With DFT (PBE), we obtain for TaTiCN [P4/mmm] a volume of 10.5 Å³/atom.
With DFT (PBEsol), we obtain for Ta2WC3 [C2/m] (+2.4% uniaxial strain along [010]) a volume of 10.8 Å³/atom.
Calculations on Nb2ZrHfN4 [Pmmm] (under biaxial strain of +0.75% in the (100) plane) with MACE-MPA-0 (machine-learned potential) yield a volume of 11.6 Å³/atom.
With DFT-LDA, we obtain for rock-salt YAs [Fm-3m] a volume of 23.1 Å³/atom. Experimentally, YAs (Fm-3m) has a volume of 24.21 Å³/atom (diffraction).